Calculated properties

Formula, Symmetry, System, Functional, Remark, Mean atomic volume [Å³ per atom], experimental value
tetragonal yttrium oxyselenide, "I4/mmm, #139", under 6 GPa, DFT (PBEsol), -, 16.2, -
trigonal BiInSe, "P3m1, #156", +1.6% isotropic strain within the (0001) plane, PBE+D3(BJ), -, 27.9, -
cubic Cu7Ni, "Fm-3m, #225", +2% isotropic strain within the (001) plane, WC, -, 11.2, -
Lu4As3P, Pm-3m, -, DFT (PBE), doubtful, 22.6, -
trigonal BeGeSb2, "P3m1, #156", -, PET-OMAD-S (machine-learned potential), -, 25.0, -
Nb5Si3, I4/mcm, +1% biaxial strain in the (001) plane, DFT (PBEsol), -, 16.0, unstrained Nb5Si3 (I4/mcm): volume = 16.03 Å³/atom (diffraction)
orthorhombic Zr2SnHfO6Te2, "Fmm2, #42", -, SevenNet-0 (machine-learned potential), -, 20.5, -
cubic STO, -, -, DFT (r2SCAN), -, 12.0, volume = 11.85 Å³/atom (diffraction)
tetragonal PdTl2Cl4, "P4/mmm, #123", -, MACE-MPA-0 (machine-learned potential), -, 33.6, volume = 31.39 Å³/atom (diffraction)
rhombohedral Cu2NiCo2, "R3m, #160", -1% isotropic strain within the (0001) plane, MACE-MPA-0 (machine-learned potential), -, 11.2, -
tetragonal AlHgSc6C2, "P4/mmm, #123", -2.25% isotropic strain within the (001) plane, DFT (PBEsol), -, 17.3, -
trigonal MoRu5, "P-3m1, #164", -, DFT (PBE), -, 14.1, -
ZB indium(III) phosphide, -, -3% [110] uniaxial strain, GFN1-xTB (tight binding), -, 26.4, unstrained InP (F-43m): volume = 25.41 Å³/atom (diffraction)
orthorhombic AlIn3NSb3, "Pmm2, #25", +0.5% isotropic strain within the (001) plane, PET-OMat-S (machine-learned potential), -, 28.9, -
spinel magnesium orthogermanate, -, -1% isotropic strain within the (110) plane, DFT (LDA), -, 9.8, unstrained Mg2GeO4 (Fd-3m): volume = 10.01 Å³/atom (diffraction)
gamma-Si3N4, Fd-3m, at 4 GPa, GFN1-xTB (tight binding), -, 8.9, "Si3N4 (P63/m) at ambient pressure: volume = 10.39 Å³/atom (150 K, diffraction)"
tetragonal Al2ScLaO6, "I-42m, #121", under 1.5 GPa, SCAN, -, 10.1, -
NbMo3, Cmmm, -, SevenNet-l3i5 (machine-learned potential), -, 16.4, -
2H-cuprous aluminate, "P6_3/mmc, #194", -, DFT (PBEsol), -, 9.9, volume = 9.99 Å³/atom (diffraction)
cubic PtTaSi, "F-43m, #216", -, DFT (PBEsol), -, 17.6, -
half-Heusler CuMgSb, "F-43m, #216", -1.5% isotropic strain within the (001) plane, AM05, -, 19.6, unstrained CuMgSb (F-43m): volume = 19.55 Å³/atom (diffraction)
orthorhombic Au2K2I3F3, "Fmm2, #42", -, DFT (PBE), -, 36.4, -
La2NiTi3O10, I-4m2, -, DFT (PBEsol), -, 11.6, -
monoclinic ordered Sn0.5Ge0.5S2, "P2/m, #10", -, PET-OMAD-S+D3(BJ) (machine-learned potential), -, 19.5, -